In experiments on Cu2PbO2 (C2/c), a = 8.223, b = 8.289, c = 6.015 Å (diffraction, on the paper's own axes). With PBE, we obtain for monoclinic Cu2PbO2 (space group C2/c, No. 15) a ⟨dNN⟩ of 1.951 Å, a lattice constant a of 8.220 Å, a b lattice parameter of 8.415 Å, a conventional unit cell angle β of 132.4 degrees and an average distance from the Cu site to its 2 nearest neighbors of 1.862 Å.
Calculations on PtPdSi2 (space group Pmn21) with LDA yield an average volume per atom of 14.6 A^3/atom.
With PBEsol, we obtain for GeSc2Te4 (space group I-4m2) a mass per unit volume of 5.709 g cm⁻³, a ⟨dNN⟩ of 2.884 Å, a lattice constant a of 5.825 Å, a c-axis length of 11.54 Å and an average distance from the Sc site to its 6 nearest neighbors of 2.901 Å.
With r2SCAN, we obtain for tetragonal Si2C3 (space group I-4m2, No. 119) (uniaxial strain ε = -2.4% along [001]) a mean strain normal to the load axis of 0.603 %.
Calculations on TlO4Cl (space group F-43m) (+1.5% biaxial strain in the (110) plane) with PBE (remark: without LO-TO splitting) yield a highest Γ-point phonon frequency of 995 cm⁻¹.
With PET-MAD-S 1.6 (machine-learned potential), we obtain for tetragonal HfSi5N8 (space group I-4, No. 82) a lowest Γ-point phonon frequency excluding acoustic modes (imaginary reported as negative) of 98.39 cm⁻¹.
As measured, VN (Fm-3m) has a volume of 8.79 Å³/atom (diffraction). Calculations on zinc-blende VN (space group F-43m) with PBE yield an average volume per atom of 11.1 A^3/atom.
With PBE+U, we obtain for orthorhombic GdIr4Cu2Zn6 (space group Immm, No. 71) a total magnetic moment per atom of 0.55 μB per atom.
With PBE+D3(BJ), we obtain for monoclinic Na2H2OSe (space group Pm, No. 6) (under 12 GPa) a hole effective mass (harmonic mean over directions) of 0.694 m0.
In experiments on unstrained Ta2O5 (orthorhombic), the density is 8.02 g/cm³ (theoretical density). Calculations on orthorhombic Ta2O5 (space group Pmmn, No. 59) (-1% (010) biaxial strain) with PBE yield a lattice constant a of 3.831 Å, a b lattice parameter of 13.23 Å, a c-axis length of 3.866 Å, a mass per unit volume of 7.489 g cm⁻³, a ⟨dNN⟩ of 1.942 Å and a shortest Ta nearest-neighbour distance of 1.916 Å.
Calculations on orthorhombic Ba4Co2In2O9 (space group Fmmm, No. 69) with r2SCAN yield a total magnetic moment per atom of 0.00 μB per atom.
With MS2, we obtain for monoclinic H4CoO2BrCl (space group Cm, No. 8) a total magnetic moment per atom of 0.33 μB per atom.